Q: What does r2SCANh give for Na2LiSbS4 [I-4]?
A: The calculated electronic band gap is 3.2 eV.

Q: What does HLE17 give for Be2CdSe3 [Cc, #9]?
A: The calculated electronic band gap is 3.1 eV.

Q: What does SOGGA give for La3RuPb [Pm-3m] (on the lattice of La3RuSn)?
A: The calculated electronic band gap is 0.0 eV.

Task: estimate the PBEsol result for FeSi-type MnSi.
Answer: calculated electronic band gap 0.0 eV
In the lab, it shows a band gap of 0 eV (a metal, no gap).

Q: What does HSE06 give for brownmillerite Sr2In2O5 [Ima2]?
A: The calculated electronic band gap is 2.3 eV.

Task: estimate the N12 result for C8H7SbTe2 [P2_1, #4].
Answer: calculated electronic band gap 0.7 eV

Q: What does MS1 give for SrNiTeO6 [P312, #149]?
A: The calculated electronic band gap is 1.9 eV.

Q: What does PBEsol give for pyrite-type PtO2 (+2.4% biaxial strain in the (111) plane, other dimensions held)?
A: The calculated electronic band gap is 0.0 eV.
When PtO2 (P-3m1) is measured, the band gap is 1.8 eV (nanostructure, quoted from Jin et al.).

Task: estimate the HSE03 result for Mn4CuTe8 [F-43m, #216].
Answer: calculated electronic band gap 0.0 eV

Task: estimate the GW (G0W0 from PBEsol) result for γ-TiAl [P4/mmm].
Answer: calculated electronic band gap 0.0 eV
As measured, TiAl (phase not stated) has a band gap of 0 eV (metallic, no gap).

Task: estimate the HSE06 result for Hf3Si [Pmmn, #59].
Answer: calculated electronic band gap 0.0 eV

Task: estimate the WC result for InFeGaF6 [C2, #5] (spins up-up-down-down).
Answer: calculated electronic band gap 0.2 eV